Calculated properties

zinc-blende BeTe, (110) surface plane | band alignment (HSE06, as a correction to r²SCAN+rVV10) | height of the HSE06 conduction band edge above the water reduction level at pH 7: 1.00 eV | depth of the valence band edge below the water oxidation level at pH 7 with the HSE06 hybrid functional: 0.30 eV | lesser of the H₂ and O₂ evolution margins in neutral water at the lowest-energy facet with the HSE06 hybrid functional: 0.30 eV
SrRh<sub>4</sub>As<sub>12</sub> (Im-3, no. 204) | DFT (r2SCAN) | magnetic moment per atom: 0.00 μB per atom
RhAs (Pnma, no. 62), (011) surface plane | RPBE | DFT-RPBE adsorption energy E<sub>ads</sub> of H: 0.18 eV | RPBE E<sub>ad</sub>(CH<sub>3</sub>): 0.81 eV | RPBE adsorption energy of H relative to that of CH<sub>3</sub>: -0.63 eV
Rb18La5TiSb12O36 (C2/m) | hybrid DFT (HSE06) (remark: the magnetic order is undecided) | magnetic moment per atom: 0.01 μB per atom
Ba2SiS4 (Pnma) | DFT (r2SCAN) | separation between the STH level and the top of the valence band: 1.36 eV | E<sub>ST</sub>(h⁺): 0.45 eV
K<sub>2</sub>P (R-3m, no. 166) | r²SCAN+rVV10 | magnetic moment per atom: 0.00 μB per atom
ZrMo<sub>3</sub>B<sub>2</sub>C<sub>2</sub> (Amm2, no. 38) | DFT (r2SCAN) | elastic shear modulus: 185 GPa | elastic modulus: 457 GPa
Sr<sub>5</sub>Ga<sub>6</sub>O<sub>14</sub> (P2<sub>1</sub>/c, no. 14) | hybrid DFT (HSE06) | heat of formation: -2.41 eV atom⁻¹
gamma-CuI | hybrid DFT (HSE06) | theoretical E<sub>g</sub>^dir: 2.67 eV [experiment: band gap 3.1 eV (zincblende)]
CuGa3As2Se2 (P-4m2), (001) surface | HSE06, as a correction to r²SCAN+rVV10 | HSE06 ionization potential: 5.22 eV | EA (HSE06, most stable surface): 4.06 eV
Hg<sub>8</sub>Cd<sub>15</sub>MoSe<sub>16</sub>S<sub>8</sub> (P1, no. 1) | r²SCAN+rVV10 | elastic shear modulus: 12 GPa | elastic modulus: 33 GPa
SrB<sub>2</sub>S<sub>4</sub> (P2<sub>1</sub>/c, no. 14) | DFT (r2SCAN) | mean atomic volume: 19.0 Å3/atom [experiment: volume 18.67 Å³/atom (diffraction)]
CaZn<sub>2</sub>F<sub>6</sub> (Pnma, no. 62) | DFT (r2SCAN) | volumetric mass density: 4.28 g/cc | E<sub>compound</sub> − E<sub>competing</sub> phases: 8 meV atom⁻¹ | cohesive energy per atom: 4.28 eV atom⁻¹
Ba<sub>3</sub>Au<sub>3</sub>Zn (Cmcm, no. 63) | r²SCAN+rVV10 | elastic shear modulus: 13 GPa | elastic modulus: 36 GPa
TaNb<sub>6</sub>Ga (Pm-3, no. 200) | DFT (r2SCAN) | K<sub>0</sub>: 177 GPa
CaGa2Sb2 (R-3m) | DFT (r2SCAN) | heat of formation: -0.56 eV atom⁻¹